Q: What does r2SCAN give for CaCuP (#194)?
A: The lattice constant a is 4.011 Å, the lattice constant c is 7.892 Å, the density is 4.066 g/cm³ and the mean distance to the nearest neighbour is 2.558 Å.
Measurements on it find a = 4.06, c = 7.811 Å (powder XRD).

Task: estimate the PET-OMAD-S (machine-learned potential) result for Li2AuGa (F-43m).
Answer: bulk modulus 67 GPa

Q: What does HSE06 give for half-Heusler ScNiSb?
A: The calculated band gap is 0.41 eV.
Experiment gives ScNiSb (F-43m) a band gap of 0.38 eV (Arrhenius fit of resistivity).

Q: What does PBEsol give for HfSiC2 (#115)?
A: The lowest optical phonon at the zone centre (negative if imaginary) is 211.7 cm⁻¹.

Task: estimate the r2SCAN result for Cu2O (Pn-3m).
Answer: calculated band gap 0.77 eV
Measurements on it find a band gap of 2.06 eV (cuprite).

Q: What does r2SCAN give for delafossite copper gallium oxide (#166)?
A: The lattice constant a is 2.974 Å, the lattice constant c is 17.19 Å, the density is 6.251 g/cm³ and the mean distance to the nearest neighbour is 1.890 Å.
Experiment gives it a = 3.028, c = 17.112 Å (diffraction) and a density of 6.034 g/cm³ (X-ray).

Q: What does PBE give for OsSb2 (Pnnm)?
A: The electron effective mass is 0.72 electron masses.

Task: estimate the LDA result for BaCa2Sb2 (P-3m1).
Answer: hole mass (harmonic mean over directions) 0.497 m_e

Task: estimate the PBE0@PBE result for A-type lanthanum oxide (pressurized to 5 GPa).
Answer: calculated band gap 6.41 eV
Experiment gives La2O3 (P-3m1) at ambient pressure a band gap of 5.7 eV.

Task: estimate the PBEsol result for antifluorite sodium selenide (#225).
Answer: electron effective mass 0.23 electron masses

Q: What does PBEsol give for antifluorite Li2Se (Fm-3m)?
A: The volume is 17.5 Å³ per atom.
Measurements on it find a volume of 18.05 Å³/atom (diffraction).

Task: estimate the HSE06@PBE result for AlBAs2 (#115).
Answer: calculated smallest direct gap 1.362 eV

Q: What does PBEsol give for rock-salt calcium selenide?
A: The volume is 25.3 Å³ per atom.

Task: estimate the PBEsol result for LiPd2Sn (#225).
Answer: elastic constant C44 63.22 GPa and Poisson's ratio (Hill average) 0.408

Task: estimate the PBE result for ordered AlP0.5As0.5 (#115) (+1% biaxial strain parallel to (001)).
Answer: electron effective mass 0.29 electron masses

Task: estimate the TASK result for cubic aluminum arsenide (ε_[111] = -1%, uniaxial).
Answer: hole mass (harmonic mean over directions) 0.301 m_e

Task: estimate the PBEsol result for wurtzite zinc sulfide (+1.5% biaxial strain parallel to (0001)).
Answer: elastic constant C33 140.5 GPa, elastic constant C44 28.90 GPa, energy relative to the unstrained cell 3.307 meV/atom, mean in-plane stress, positive in tension 2.279 GPa, Poisson's ratio (Hill average) 0.299 and longitudinal speed of sound in a polycrystal 5.331 km/s
In experiments on unstrained ZnS (F-43m), the longitudinal speed of sound is 5.398 km/s (295 K, Voigt-Reuss-Hill average of measured elastic constants). In experiments on unstrained ZnS (P63mc), the C33 is 140 GPa (single crystal, ultrasonic), the C44 is 28.6 GPa and the Poisson's ratio is 0.31 (single crystal).

Q: What does PBE give for RhIrAl2 (#123)?
A: The density of states within about 0.2 eV of the Fermi level is 0.300 states/eV per atom, the mean Fermi velocity is 4.390 10⁵ m/s, the shear modulus (Hill average) is 95.70 GPa, the Young's modulus (Hill average) is 249.7 GPa, the elastic constant C11 is 309.4 GPa and the elastic constant C12 is 161.2 GPa.

Task: estimate the PET-OMAD-S (machine-learned potential) result for K (Im-3m).
Answer: elastic constant C11 1.21 GPa, elastic constant C12 6.14 GPa, elastic constant C44 3.10 GPa and highest zone-centre vibration of the computed cell 84.67 cm⁻¹
In the lab, it shows a C11 of 3.7 GPa (300 K), a C12 of 3.1 GPa (cubic, single crystal, 298 K, adiabatic) and a C44 of 1.88 GPa (bcc, single crystal, 295 K, adiabatic).

Task: estimate the PBEsol result for α-titanium (#194).
Answer: mean Fermi velocity 2.690 10⁵ m/s, shear modulus (Hill average) 44.92 GPa, Young's modulus (Hill average) 119.7 GPa, elastic constant C11 178.8 GPa, elastic constant C12 91.91 GPa and elastic constant C13 82.35 GPa
Measurements on it find a shear modulus of 43 GPa (α hcp), a Young's modulus of 120 GPa (polycrystal, 99.4 wt.% purity), a C11 of 162.4 GPa (single crystal, 300 K), a C12 of 92 GPa (hcp alpha, single crystal, ultrasonic) and a C13 of 69 GPa (hcp, single crystal, 298 K).

Q: What does PBEsol give for tetragonal perovskite lead titanate (pressurized to 8 GPa)?
A: The volume is 11.7 Å³ per atom.
Experimentally, PbTiO3 (P4mm) at ambient pressure has a volume of 12.62 Å³/atom (298 K, diffraction).

Task: estimate the PET-OMAD-S (machine-learned potential) result for Na2PtH4 (#139) (-1% biaxial strain parallel to (001)).
Answer: volume 12.6 Å³ per atom
As measured, unstrained Na2PtH4 (I4/mmm) has a volume of 13.49 Å³/atom (diffraction).

Q: What does LDA give for ordered Mg0.5Cd0.5Se (#166)?
A: The formation energy is -0.85 eV per atom.

Task: estimate the PBEsol result for TiRuCN (#156) (remark: doubtful: the cell is unstable against strain in DFT).
Answer: elastic constant C11 285.7 GPa, elastic constant C12 119.9 GPa, elastic constant C13 18.42 GPa, elastic constant C33 109.0 GPa and elastic constant C44 -216.7 GPa